According to PET-OMat-S (machine-learned potential), Ba2CaN2 [No. 139] has a bulk elastic modulus of 39 GPa.
At the DFT-PBEsol level, TaVC2 [No. 187] shows a bulk elastic modulus of 301 GPa.
At the PET-OMAD-S (machine-learned potential) level, CaMg2Bi2 [P-3m1] (at 4 GPa) shows a bulk elastic modulus of 52 GPa. Experimentally, CaMg2Bi2 (P-3m1) at ambient pressure has a bulk modulus of 37 GPa (synchrotron XRD in a diamond anvil cell).
According to PET-OMAD-S (machine-learned potential), ZrTaC2 [No. 123] has a bulk elastic modulus of 262 GPa.